Formula & Symmetry & System & experiment & Method & Average volume per atom [Å³ per atom] \\
\hline
BaBi$_2$S$_4$ & #36 & - & - & GGA-PBE & 28 \\
BiO$_4$Os & #63 & - & - & r²SCAN & 13 \\
Au$_3$RbSe$_2$ & #164 & - & volume = 28.17 Å³/atom (diffraction) & r2SCAN+rVV10 & 28 \\
BaMo$_3$S$_3$ & #176 & - & - & r²SCAN & 21 \\
Fr2NaAcCl6 & P-3m1 & - & - & HSE & 38 \\
Os$_3$ReY$_2$ & #194 & treated as non-magnetic & - & GGA-PBE & 18 \\
Mn$_2$Rh$_3$Te$_3$Ti & #44 & - & - & r2SCAN+rVV10 & 19 \\
Fe$_2$Ga$_2$S$_5$ & #194 & - & - & r2SCAN+rVV10 & 19 \\
B$_2$KO$_6$P & #4 & - & - & r²SCAN & 12 \\
AuVCl6 & P-1 & - & - & r2SCAN+rVV10 & 23 \\
Na$_2$SiTe$_4$Zn & #82 & - & - & HSEsol & 32 \\
Cu2MgS2 & P42/nmc & - & - & HSEsol & 17 \\
BiO$_2$Tl & #144 & - & - & r²SCAN & 25 \\
Mg2Co3Si & R-3m & - & - & GGA-PBE & 13 \\
Ag3F2 & P63/mcm & - & - & HSE & 15 \\
Li2TiSiO5 & P4/nmm & - & - & r2SCAN+D4 & 10 \\